DFT results

According to PW91, ordered In0.5Ga0.25Al0.25N (I-4) has a volume of 13.6 Å³/atom. At the PBE level, Sn3Si4Ge7 (R3m) (+0.8% biaxial strain in the (0001) plane) shows a volume of 25.5 Å³/atom. At the PBEsol level, W3Mo3B2P2 (Amm2) shows a volume of 12.6 Å³/atom. At the rev-vdW-DF2 level, ordered Sn0.75Ge0.25O (Cm) shows a volume of 17.3 Å³/atom. According to PBE, RuCoNiSi6 (I4mm) has a volume of 13.7 Å³/atom. At the PBEsol level, AlGe2TaO6 (P4/mmm) (at 10 GPa) shows a volume of 10.9 Å³/atom. According to MACE-MPA-0 (machine-learned potential), ZrCu (P4/nmm) has a volume of 17.6 Å³/atom. According to r2SCAN, CaGa2 (P63/mmc) (+1% biaxial strain in the (0001) plane) has a volume of 21.3 Å³/atom. According to PBE, ordered Mg0.25Cd0.75Te (P3m1) (+1% uniaxial strain along [11-20]) has a volume of 35.6 Å³/atom. At the CHGNet 0.3.0 (machine-learned potential) level, Ti2CN (R-3m) (-1% biaxial strain in the (0001) plane) shows a volume of 9.8 Å³/atom. According to GFN1-xTB (tight binding), ordered Ge0.75Si0.25 (C2/m) (-3% biaxial strain in the (001) plane) has a volume of 22.9 Å³/atom. At the LDA level, Cs2TlFeF6 (Fm-3m) shows a volume of 18.0 Å³/atom. At the PBE+U level, Gd2AuAl6Si4 (R-3m) shows a volume of 20.1 Å³/atom. As measured, it has a volume of 19.58 Å³/atom (293 K, diffraction). At the PBEsol level, NdCoO3 (Pm-3m) shows a volume of 10.2 Å³/atom. In experiments on it, the volume is 10.72 Å³/atom (diffraction). At the PBEsol level, Cu5NiSn2 (Amm2) (-2% biaxial strain in the (010) plane) shows a volume of 13.4 Å³/atom. According to PBEsol, Cd2ZnTe3 (I-4m2) has a volume of 32.0 Å³/atom. At the WC level, alpha-quartz GeO2 shows a volume of 13.3 Å³/atom. Experimentally, it has a volume of 13.54 Å³/atom (298 K, diffraction). According to r2SCAN, ZrSn2GeO8 (Cmm2) has a volume of 11.6 Å³/atom. At the rigid-ion Morse (force field) level, Mg2ZnO3 (Pmmm) shows a volume of 9.4 Å³/atom. At the r2SCAN level, Tl (P63/mmc) (remark: doubtful: the k-mesh, or the interpolation on it, may be too coarse) shows a volume of 30.2 Å³/atom. Experiment gives it a volume of 28.04 Å³/atom (5 K, diffraction). According to LDA, C54-TiSi2 (-1.2% uniaxial strain along [100]) has a volume of 13.4 Å³/atom. Measurements on unstrained TiSi2 (Fddd) find a volume of 14.14 Å³/atom (diffraction). According to PBEsol, RuCuAl2 (Amm2) (-2% biaxial strain in the (001) plane) has a volume of 12.9 Å³/atom. At the WC level, LiH (Fm-3m) shows a volume of 8.1 Å³/atom. In experiments on LiH (Fm-3m), the volume is 8.16 Å³/atom (diffraction). At the MACE-MPA-0 (machine-learned potential) level, CrN (P-6m2) shows a volume of 8.0 Å³/atom. Experiment gives CrN (Fm-3m) a volume of 8.92 Å³/atom (diffraction).